Calculated properties

With HSE06 hybrid DFT, we obtain for W substituting for Mo (site 2 of 4) in TaMo15 (Pm-3m) (1 in 30) a substitution energy of -0.02 eV.
Calculations on YHfSb (P4/nmm) with PET-OMat-S (machine-learned potential) yield an elastic constant C44 of 40.41 GPa, a Poisson's ratio (Hill average) of 0.303, a longitudinal speed of sound in a polycrystal of 3.874 km/s, a transverse speed of sound in a polycrystal of 2.061 km/s and an elastic Debye temperature of 233.8 K.
With rev-vdW-DF2, we obtain for a two-dimensional crystal of SnGeBi4Se8 (Cm) (1 ML) (remark: doubtful) a work function of 5.78 eV.
With PET-OMat-S (machine-learned potential), we obtain for Ti4C2GeSn (P-6m2) a volume of 14.2 Å³ per atom.
Calculations on neutral Ir_i in YIr6Ge3Si (P-6m2) (cell size N_atoms = 33) with r2SCAN-L yield a density of states within about 0.4 eV of the Fermi level of 0.377 states/eV per atom.
Calculations on monoclinic Ba2CoSi2O7 with PBEsol+DMFT yield a largest lasting moment of a d shell in the paramagnet of 2.875 μB and a largest instantaneous moment of a d shell of 2.897 μB.
With HSE06 hybrid DFT, we obtain for the (100) HgGeSe surface (Pmn2_1) (9.7 Å thick film) (remark: doubtful: it includes the strain energy of another functional's geometry) a surface energy of 0.16 J/m².
Calculations on MgZn2O3 (C222_1) with HISS yield a calculated smallest direct gap of 4.176 eV. Measurements on MgZn2O3 (alloy, P63mc) find a band gap of 3.99 eV (film, optical transmission).
With HISS+SOC, we obtain for the (100) Ba2MgAsSb surface (Cmc2_1) (7.1 Å thick film) an ionization potential of 3.85 eV.
With GGA-PBEsol, we obtain for neutral V_Ti in Ta2TiO6 (P4_2/mnm) (vs. pure elements, 36 atoms/cell) (remark: doubtful) a defect formation energy of 1.96 eV.
Calculations on Nb2WSiGe (Pmc21) with HISS+SOC yield a calculated band gap of 0.00 eV.
With r2SCAN meta-GGA, we obtain for Ba2Au4AgZn3 (C222) a density of states within about 0.4 eV of the Fermi level of 0.393 states/eV per atom.